Within PET-OMAD-S (machine-learned potential), InBSi in P63/mmc is found to have a shear modulus (Hill average) of 17.24 GPa, a Young's modulus (Hill average) of 47.78 GPa, an elastic constant C11 of 194.2 GPa, an elastic constant C12 of 112.0 GPa, an elastic constant C13 of 20.26 GPa and an elastic constant C33 of 67.25 GPa.
Bi1 Cs2 F6 Rb1 in Fm-3m, cubic (biaxial ε_∥ = +1.6%, (001) plane) was studied in PET-OMat-S (machine-learned potential), where its volume equals 25.4 Å³/atom. In experiments on unstrained Bi1 Cs2 F6 Rb1 (Fm-3m), the volume is 22.96 Å³/atom (diffraction).
Within PBE, Cd5Se3Te2 in Imm2 is found to have a lattice constant a of 4.506 Å, a lattice constant b of 22.55 Å, a lattice constant c of 6.348 Å, a density of 5.428 g/cm³, a mean distance to the nearest neighbour of 2.719 Å and a shortest distance from Se to its first shell of neighbours of 2.682 Å.
Within LDA, wurtzite gallium phosphide in P63mc, hexagonal is found to have an electron effective mass of 0.17 m_e. Experiment gives GaP (F-43m) an electron mass of 0.25 m_e (n-type, cyclotron mass, B along [100], pulsed-field cyclotron resonance).